DFT results

tetragonal gamma-LiAlO2, N replacing O, 6.25% N-doped by PBE → a-axis length 5.242 angstrom, unit-cell parameter c 6.317 angstrom, average bond length at the dopant site (4 nearest neighbors) 1.987 angstrom, relative change in mean atomic volume 1.153 %
MgZnO2 (space group R-3m), (11-20) surface plane, 7.5 Å thick by HSEsol → calculated energy band gap 2.25 eV; vs observed: MgZnO2 (alloy, P63mc): band gap = 4.5 eV (film)
MgCdZn2Se3S (space group Cm) by PET-OMat-S (machine-learned potential) → E_f -0.84 eV atom⁻¹
SnSi2 (space group I4/mmm), (100) surface, 6.7 Å film by PBEsol → mean nearest-neighbour distance 2.603 angstrom, height difference between the highest and lowest nuclei in the film 6.246 angstrom, shortest interatomic distance d_min 2.441 angstrom
Ta3NbAs3P (space group C2) by PET-MAD-S 1.6 (machine-learned potential) → incompressibility 163 GPa
TiTaMo6 (space group P4/mmm) by MS2 → density of states within about 0.4 eV of the Fermi energy 0.628 states/eV per atom
tetragonal WSi2 (space group I4/mmm) by PBE → density of states within about 0.4 eV of the Fermi energy 0.134 states/eV per atom
S (space group Pm-3m) by PBE → volume per atom 17.1 Å3/atom; vs observed: S (Fddd): volume = 25.76 Å³/atom (298 K, diffraction)
InGaNAs (space group Pmc21) by PBEsol → volume per atom 18.5 Å3/atom
AlN (space group P-6m2) by r²SCAN+rVV10 → volume per atom 11.8 Å3/atom; vs observed: AlN (P63mc): volume = 10.43 Å³/atom (diffraction)
HfCoNiSi2 (space group C2/m), Ge replacing Si (next to 3 Co, 1 Ni and 1 Si), 1 out of 12 by optB86b-vdW → density of states within about 0.4 eV of the Fermi energy 0.635 states/eV per atom
CsLaCdN2 (space group Cmc21) by PBEsol → G_VRH 23.46 GPa, Young's modulus E in the Hill approximation 61.70 GPa
ScTaFe2 (space group Fm-3m), Al replacing Fe, 1 out of 16 by PBEsol (remark: doubtful: the average over energy may be far from the value at the Fermi level itself, and can even change the other way) → density of states within about 0.4 eV of the Fermi energy 0.515 states/eV per atom
Nb4V2C3 (space group C2/m) by MACE-MPA-0 (machine-learned potential) → E_f -0.46 eV atom⁻¹
KCrS2 (space group R-3m), Na substituting for K, 1 in 7 by r2SCAN → total spin moment per cell 21 Bohr magnetons, maximum site-projected spin moment 3.094 Bohr magnetons
B3P2As (space group Imm2), Te replacing As, 1 out of 5 by r2SCAN (remark: doubtful) → substitution energy 2.82 eV
TaNbC (space group P3m1), (11-20) surface plane, 9.3 Å thick by r2SCAN → density of states within about 0.2 eV of the Fermi energy 0.531 states/eV per atom
LaB5C (space group P4mm), (1 1 0) surface plane, 14.7 Å thick by PBE → work function Φ 4.49 eV
MgY2 (space group R32), neutral Mg vacancy, 24-atom host supercell by LDA → density of states within about 0.4 eV of the Fermi energy 1.302 states/eV per atom
VNbO4 (space group I41md), (1 1 0) surface plane, 9.4 Å thick by WC → total magnetic moment per atom 0.33 μ_B/atom
Ni2O3 (space group R-3c), (0001) surface plane, 8.8 Å thick by LDA → D(EF) 0.351 states/eV per atom, spin polarization near the Fermi level 13.10 %, maximum site-projected spin moment 1.309 Bohr magnetons
TiCo2Hg (space group Fm-3m), (1 1 0) surface plane, 4.3 Å thick by PBE → E_surf 1.40 J/m2
TiMoN2 (space group P-3m1), (10-10) surface plane, 5.0 Å thick by PBE → density of states within about 0.2 eV of the Fermi energy 0.532 states/eV per atom
rock-salt MgS (space group Fm-3m), (001) surface, 7.8 Å film by HSE06@PBE → VBM depth below vacuum 6.26 eV